{"compound": "Be4B", "space_group": "P4/nmm, #129", "method": "r2SCAN+D4", "a [Å]": 3.340, "unit-cell edge length c [Å]": 6.980, "expt.": "a = 3.365, c = 7.05 Å (tetragonal)"}
{"compound": "CsBi3Se5", "space_group": "Pnma, #62", "method": "revPBE+D3", "average volume per atom [A^3/atom]": 31.8, "expt.": "volume = 32.86 Å³/atom (293 K, diffraction)"}
{"compound": "rock-salt RbCl", "space_group": "Fm-3m", "method": "DFT-PBEsol", "calculated electronic band gap [eV]": 4.90, "expt.": "band gap = 8.2 eV (rocksalt, 80 K, direct, Γ15(3/2)-Γ1 interband threshold, optical absorption)"}
{"compound": "Heusler Ni2TiIn", "method": "r2SCANh", "formation energy [eV atom⁻¹]": -0.39, "expt.": "formation enthalpy = -114 kJ/mol (298 K, direct reaction calorimetry)"}
{"compound": "ZnCr2Se4", "space_group": "Fd-3m, #227", "method": "OFR2", "magnetization M [μB per atom]": 0.86, "expt.": "saturation moment per atom = 0.8571 μB (spinel, 2 K, magnetisation)"}
{"compound": "ZnSeO3", "space_group": "Pbca, #61", "method": "HSEsol", "calculated electronic band gap [eV]": 5.84}
{"compound": "hauerite (MnS2)", "method": "DFT-PBE", "average volume per atom [A^3/atom]": 17.9, "expt.": "volume = 18.76 Å³/atom (diffraction)"}
{"compound": "K2Zn(CN)4", "space_group": "Fd-3m, #227", "method": "rVV10", "a [Å]": 12.439, "expt.": "a = 12.57 Å (H1_1 (spinel type), diffraction)"}
{"compound": "rocksalt PbS", "method": "LAK", "average volume per atom [A^3/atom]": 28.4, "expt.": "volume = 25.98 Å³/atom (200 K, diffraction)"}
{"compound": "L21 Pd2ZrAl", "method": "r2SCANh", "formation energy [eV atom⁻¹]": -0.89}
{"compound": "Bi2O2Se", "space_group": "I4/mmm, #139", "method": "DFT-HSE06", "remark": "of the electrons alone, at long wavelengths", "optical refractive index": 3.22, "optical anisotropy Δn": 0.385}
{"compound": "garnet-type Co3Al2Si3O12", "method": "BLYP", "average volume per atom [A^3/atom]": 9.9, "expt.": "volume = 9.41 Å³/atom (diffraction)"}
{"compound": "K2ReH9", "space_group": "P-62m", "system": "on the r2SCAN structure", "method": "PBE0", "calculated smallest valence-to-conduction band separation at the same k-point [eV]": 7.28}
{"compound": "wolframite-type MnMoO4", "method": "revPBE+D3", "remark": "D3 may have made this false", "formation energy [eV atom⁻¹]": -1.81, "expt.": "MnMoO4 (C2/m): formation enthalpy = -1192 kJ/mol (298 K)"}
{"compound": "K3Ta2AsS11", "space_group": "Cc, #9", "method": "vdW-DF-cx", "average volume per atom [A^3/atom]": 24.1, "expt.": "volume = 24.22 Å³/atom (100 K, diffraction)"}
{"compound": "double perovskite Ba2MgWO6", "space_group": "Fm-3m", "method": "PBE0", "calculated smallest valence-to-conduction band separation at the same k-point [eV]": 5.23}
{"compound": "L12 Cu3Au", "method": "vdW-DF3-opt2", "average volume per atom [A^3/atom]": 13.2, "expt.": "volume = 13.08 Å³/atom (diffraction)"}
{"compound": "USi2", "space_group": "I4_1/amd, #141", "method": "vdW-DF2", "a [Å]": 4.055, "unit-cell edge length c [Å]": 14.547, "expt.": "a = 3.922, c = 14.154 Å (diffraction)"}
{"compound": "zabuyelite (Li2CO3)", "space_group": "C2/c", "method": "PBE0", "static k value": 5.3, "expt.": "static permittivity = 4.9 (monoclinic, at 166 kHz)"}
{"compound": "InSb", "method": "LAK", "TO phonon frequency at Γ [cm⁻¹]": 167, "expt.": "zone-centre TO phonon = 184.7 cm⁻¹ (infrared reflectivity)"}
{"compound": "Mn3Ta2O8", "space_group": "I41/a", "method": "DFT-r2SCAN", "a [Å]": 11.238, "expt.": "a = 11.273 Å (tetragonal anion-deficient fluorite-related, 300 K, powder neutron diffraction)"}
{"compound": "BiTeI", "space_group": "P3m1, #156", "system": "geometry from r2SCAN plus rVV10 nonlocal correlation", "method": "HSE06 with spin-orbit coupling", "calculated smallest valence-to-conduction band separation at the same k-point [eV]": 0.46, "expt.": "BiTeI (P-3m1): band gap = 0.38 eV"}
{"compound": "chalcopyrite MnGeP2", "system": "r²SCAN-relaxed geometry", "method": "HISS", "calculated electronic band gap [eV]": 2.19}
{"compound": "rocksalt LaN", "space_group": "Fm-3m, #225", "method": "r2SCAN+rVV10", "formation energy [eV atom⁻¹]": -1.58, "expt.": "formation enthalpy = -72 kcal/mol, or -1.56 eV/atom (NaCl type)"}